First-principles data

compound & symmetry & functional & result & measured \\
\hline
Li2WO3(TeO3) & P21/c & r²SCAN+D4 & unit-cell edge length a 5.373 Å; cell length b 12.869 Å; unit-cell parameter c 8.475 Å; angle between the a and c axes 124.90 ° & - \\
Ba2ZnSi2O7 & C2/c & r²SCAN+rVV10 & unit-cell edge length a 8.408 Å; cell length b 10.680 Å; unit-cell parameter c 8.419 Å; angle between the a and c axes 111.27 ° & - \\
PrAlO₃ & R-3c, No. 167 & r²SCAN+D4 & unit-cell edge length a 5.341 Å; unit-cell parameter c 12.967 Å & a = 5.334, c = 12.97 Å (rhombohedral, hexagonal cell) \\
Zn₃As₂ & P4₂/nmc, No. 137 & OFR2 & unit-cell edge length a 8.268 Å; unit-cell parameter c 11.646 Å & a = 8.32, c = 11.76 Å (Zn3P2 type) \\
LaRhO₃ & Pnma, No. 62 & r²SCANh & unit-cell edge length a 5.711 Å; cell length b 7.888 Å; unit-cell parameter c 5.516 Å & a = 5.7, b = 7.897, c = 5.524 Å (294 K, diffraction, on the paper's own axes) \\
CuF & F-43m, No. 216 & BEEF-vdW & unit-cell edge length a 4.959 Å & - \\
Rb3Sb2Br9 & P-3m1 & BLYP & unit-cell edge length a 8.283 Å; unit-cell parameter c 10.131 Å & a = 7.939, c = 9.718 Å (diffraction) \\
CsMnBr3 & P63/mmc & optB88-vdW & unit-cell edge length a 7.588 Å; unit-cell parameter c 6.390 Å & a = 7.618, c = 6.519 Å (powder X-ray diffraction) \\
Hf₂InC MAX phase & P6₃/mmc, No. 194 & HSE06 hybrid DFT & unit-cell edge length a 3.317 Å; unit-cell parameter c 14.818 Å & a = 3.31 Å (powder, X-ray diffraction) \\
Li2ZnSnSe4 & Pc & r²SCAN0 & unit-cell edge length a 6.704 Å; cell length b 7.043 Å; unit-cell parameter c 10.696 Å; angle between the a and c axes 128.75 ° & a = 6.685, b = 7.03 Å (single crystal, 296 K, single-crystal X-ray diffraction, on the paper's own axes) \\
β-Ti₃Au & Pm-3n, No. 223 & DFT (PBEsol) & unit-cell edge length a 5.041 Å & a = 5.094 Å (A15) \\
GdPd₃ & Pm-3m, No. 221 & DFT-LDA & unit-cell edge length a 4.030 Å & a = 4.08 Å (diffraction) \\
Cr3Si-type Mo₃Al & - & MS2 & unit-cell edge length a 4.934 Å & a = 4.95 Å (A15) \\
Hf₃Ge₂ & P4/mbm, No. 127 & r2SCAN meta-GGA & unit-cell edge length a 7.115 Å; unit-cell parameter c 3.703 Å & a = 7.06, c = 3.72 Å (U3Si2 type) \\
fcc Cu & - & AM05 & unit-cell edge length a 3.564 Å & a = 3.62 Å (fcc, 300 K) \\
InPS₄ & I-4, No. 82 & revTPSS & unit-cell edge length a 5.801 Å; unit-cell parameter c 8.870 Å & a = 5.623 Å (tetragonal) \\